Within PBEsol, Ce₃Ni₂B₂N₃ [I4/mmm, no. 139] ((001) in-plane biaxial strain of -1%) is found to have an average volume per atom of 12.3 Å³ per atom. As measured, unstrained Ce3Ni2B2N3 (I4/mmm) has a volume of 13.01 Å³/atom (diffraction).
Within MACE-MPA-0 (machine-learned potential), BaMgAg2Al [I-4m2] (-1% uniaxial strain along [110]) is found to have an average volume per atom of 25.4 Å³ per atom.
C₂H₆Zn [P2₁/c, no. 14] (8 GPa) was studied in r²SCAN+D4, where its average volume per atom equals 6.9 Å³ per atom.
Ta₂SnS₆ [P1̄, no. 2] was studied in rVV10, where its average volume per atom equals 23.4 Å³ per atom.